DFT results

In experiments on unstrained WO2Cl2 (Cc), the band gap is 2.8 eV (UV-vis diffuse reflectance). Within M08-SO, tungsten dioxydichloride (space group Pmc2₁) (-3% (100) biaxial strain, out-of-plane dimension fixed) is found to have a calculated bandgap of 5.3 eV.
Within evGW@r2SCAN, S6 Sb3 Sc1 (space group R-3) is found to have a calculated bandgap of 2.9 eV.